Within r2SCAN, In4NAs2Bi (R3m) is found to have a crystallographic density D_x of 6.363 g/cm³, an average nearest-neighbor distance ⟨d_NN⟩ of 2.495 Å, a unit cell dimension a of 4.202 Å, a lattice constant c of 42.62 Å and an average distance from the Bi site to its 4 nearest neighbors of 2.857 Å. silver aluminum telluride (P-4m2) was studied in LDA, where its directional harmonic mean hole mass ⟨1/m_h*⟩⁻¹ equals 0.182 m_0, its Voigt–Reuss–Hill shear modulus equals 17.37 GPa, its VRH-averaged elastic modulus E equals 47.18 GPa, its second-order elastic constant C11 equals 83.54 GPa and its second-order elastic constant C12 equals 33.17 GPa. Ta3Au intermetallic (Cmmm) was studied in LAK, where its mean density of states in a window of roughly ±0.2 eV centred on E_F equals 0.859 states/eV per atom and its average Fermi velocity equals 3.837 10⁵ m/s. Zr3GaC (zirconium gallium carbide) (Pm-3m) was studied in r²SCAN+rVV10, where its mean density of states in a window of roughly ±0.2 eV centred on E_F equals 0.427 states/eV per atom. Within LDA, Y3Ru2Ga intermetallic (P4/mmm) is found to have a calculated electronic band gap of 0.00 eV. Bi3SbSe2Te4 (R3m) (+0.75% uniaxial strain along [1-100]) was studied in GFN1-xTB (tight binding), where its energy relative to the unstrained structure equals 0.221 meV/atom and its uniaxial stress σ (positive in tension) equals 0.331 GPa. Within PBEsol, ZnV2O6 (C2) (-0.75% biaxial strain in the (100) plane) is found to have a lowest optical phonon frequency at Γ (imaginary shown as negative) of 44.59 cm⁻¹, an average electronic part of the relative permittivity of 4.741 and a long-wavelength refractive index n_∞ averaged over polarisation directions of 2.178. Within BLYP, WRuAg2 intermetallic (Cmcm) (remark: doubtful: it includes the strain energy of another functional's geometry) is found to have a formation enthalpy of 0.56 eV/atom. BaSiSe3 (C2/m) was studied in AM05, where its calculated electronic band gap equals 2.21 eV. LaScNi2Sn2 intermetallic (P-3m1) was studied in PBEsol, where its lowest optical phonon frequency at Γ (imaginary shown as negative) equals 91.48 cm⁻¹, its e-ph resistivity at room temperature (I ∥ ab) equals 28.24 uOhm cm, its ρ_ph(300 K) along c equals 33.41 uOhm cm, its λ equals 0.302 and its electron mean free path at room temperature equals 6.840 nm. BeCu2SnSeS3 (P1) was studied in SevenNet-0 (machine-learned potential), where its bulk modulus B_0 equals 70 GPa. ZnYSn2 intermetallic (P4/mmm) (at the lattice parameters of MgYSn2) was studied in HSE06 (remark: doubtful: the k-mesh, or the interpolation on it, may be too coarse), where its mean density of states in a window of roughly ±0.2 eV centred on E_F equals 0.412 states/eV per atom and its average Fermi velocity equals 7.427 10⁵ m/s. Sc4TiO8 (scandium titanium oxide) (C2/m) ((010) biaxial strain, ε = -0.75%) was studied in HSE06, where its calculated electronic band gap equals 4.51 eV. Nb2MoAlC2 (niobium molybdenum aluminum carbide) (P6_3mc) was studied in N12, where its formation enthalpy equals -0.53 eV/atom. Within PBEsol, Cs2InGaSe4 (C2) is found to have an average electronic part of the relative permittivity of 4.658 and a long-wavelength refractive index n_∞ averaged over polarisation directions of 2.158. In the lab, Ti6O (P-31m) shows a volume of 15.43 Å³/atom (diffraction). Ti6O (titanium oxide) (P-31m) was studied in SevenNet-l3i5 (machine-learned potential), where its average volume per atom equals 15.4 Å³/atom. CsCaAt3 (P6_3/mmc) was studied in r2SCAN, where its electron effective mass m* equals 0.28 m_0. Within PET-MAD-S 1.6+D3(BJ) (machine-learned potential), ordered CaTe0.25Se0.75 (R-3m) is found to have a Voigt–Reuss–Hill shear modulus of 33.11 GPa, a VRH-averaged elastic modulus E of 81.15 GPa, a second-order elastic constant C11 of 89.95 GPa, a second-order elastic constant C12 of 24.33 GPa, a second-order elastic constant C13 of 33.09 GPa and a second-order elastic constant C33 of 82.52 GPa. Within MACE-MPA-0 (machine-learned potential), Pt2RhAl intermetallic (P4/mmm) is found to have an average volume per atom of 14.7 Å³/atom. Pb3SnSTe3 (R3m) was studied in PET-MAD-S 1.6 (machine-learned potential), where its lowest optical phonon frequency at Γ (imaginary shown as negative) equals 25.37 cm⁻¹. Within SevenNet-l3i5 (machine-learned potential), Ta2Ni3Ir intermetallic (R-3m) (remark: without LO-TO splitting) is found to have a highest-frequency Γ mode without LO–TO splitting of 372 cm⁻¹. aluminum monoxycarbide (I-42d) was studied in MS2 (remark: doubtful: it includes the strain energy of another functional's geometry), where its formation enthalpy equals -1.30 eV/atom. When unstrained MgSiP2 (chalcopyrite, I-42d) is measured, the band gap is 2.03 eV (298 K, pseudodirect, E perpendicular to c, photoconductivity). chalcopyrite MgSiP2 (I-42d) (-0.75% uniaxial strain along [001]) was studied in HSE06, where its calculated E_g^dir equals 1.964 eV. Within r2SCAN, Mg6NiPtPd4 (I4/mmm) (-1.6% uniaxial strain along [001]) is found to have an average volume per atom of 15.3 Å³/atom. Within r2SCAN, Mo2Ru3Ni (P-6m2) is found to have an average volume per atom of 13.8 Å³/atom. CH2N4 (P1) was studied in rev-vdW-DF2, where its calculated E_g^dir equals 5.174 eV. ordered Cs0.5Rb0.5SrP (P4mm) was studied in PBEsol, where its directional harmonic mean hole mass ⟨1/m_h*⟩⁻¹ equals 0.704 m_0, its Voigt–Reuss–Hill shear modulus equals 7.11 GPa, its VRH-averaged elastic modulus E equals 19.13 GPa, its second-order elastic constant C11 equals 39.66 GPa and its second-order elastic constant C12 equals 5.22 GPa. Within HSE06, yttrium indium oxide (Pnma) ((010) biaxial strain, ε = +1.6%) is found to have a calculated E_g^dir of 4.178 eV. Within RPA@r²SCAN, Mg2LiCuV2O8 (Amm2) is found to have a MgCuVO4–MgLiVO4 mixing energy (Cmcm endmembers as reference) of 4.319 meV/atom. Within SOGGA, ruthenium monoboride (P6_3/mmc) is found to have a formation enthalpy of -0.30 eV/atom. Within PBEsol, TiAl2 intermetallic (P2/m) is found to have an electrical resistivity at 300 K of 20.8 uOhm cm. B2 NiAl (Pm-3m) (+4.5% shear strain between [110] and [001]) was studied in CHGNet 0.3.0 (machine-learned potential) (remark: without LO-TO splitting), where its highest-frequency Γ mode without LO–TO splitting equals 223 cm⁻¹.